Simulation summary

tetragonal LaSnTe (space group P4/nmm, #129) by r²SCAN => volume 32.0 Å³ per atom
Cu2WO4 (space group P-1) by HSE06 => volume 13.7 Å³ per atom [observed: Cu2WO4 (P1): volume 12.58 Å³/atom (diffraction)]
orthorhombic Ba2LaCu2CoO7 (space group Ima2, #46) by r²SCAN => net magnetic moment 0.01 μB per atom
MgTi5Ga3 (space group P63/mcm), (10-10) surface by r²SCAN => surface energy 1.64 J/m²
orthorhombic Y3Ge7 (space group Cmmm, #65) by r²SCAN => shear modulus 42 GPa, Young's modulus 106 GPa
tetragonal BaEuZr2O6 (space group P4/mmm, #123) by HSE06 => calculated least direct gap 2.44 eV, density 6.53 g/cm³, energy above competing phases 27 meV/atom
cubic Er2Sn2O7 (space group Fd-3m, #227) by G₀W₀@r2SCAN (remark: 4f levels left out) => calculated band gap by G0W0 5.18 eV
Na2Sn2Se3 (space group I213) by the study of doping limits (r2SCAN, against HSE06's band edges) => n-type doping limit below the conduction-band bottom 0.54 eV
orthorhombic YWN2 (space group Pnma, #62) by r²SCAN => energy of the cheapest swap of two unlike atoms 3.86 eV
rhombohedral Ba3Sb2O8 (space group R-3m, #166) by HSE06 => complexity factor of the electrons in HSE06 1, electron mass in HSE06, in the lightest direction 0.38 mₑ, electron mass in HSE06, in the heaviest direction 0.45 mₑ, least vertical distance from the electrons' band to the next, near its edge, in HSE06 1.06 eV, assured complexity factor of the electrons in HSE06 1, assured density-of-states mass of the electrons in HSE06 0.42 mₑ
TcFe5Al4 (space group P4/mmm) by r²SCAN => mean energy of a set of vacancies 0.94 eV
(110)-oriented orthorhombic Mg2ZnSeS2 surface (space group Cmc2_1, #36) by r2SCAN+rVV10 => semilocal electron affinity 3.29 eV, semilocal ionisation energy 6.65 eV
tetragonal ZrCu4Si2 (space group P4_2/mnm, #136) by r²SCAN => shear modulus 71 GPa, Young's modulus 185 GPa
(041)-oriented orthorhombic CaIrIn2 surface (space group Cmcm, #63) by r²SCAN => work function 2.62 eV
TbNiZn (space group P-62m), (11-21) surface by the study of adsorption in HSE06+D4 (starting from r2SCAN's structures) (remark: on one of two sides that nearly tie) => adsorption energy of COOH by HSE06+D4 -2.43 eV, adsorption energy of COOH less that of HCOO by HSE06+D4 1.08 eV, adsorption energy of HCOO by HSE06+D4 -3.51 eV
hexagonal Gd3CdAlS7 (space group P6_3, #173) by an estimate of Ce³⁺'s light (r2SCAN+U ΔSCF and a learned potential's force constants) => estimated Stokes shift of Ce³⁺ 0.21 eV, estimated width of each of Ce³⁺'s two emission bands at 300 K 179 meV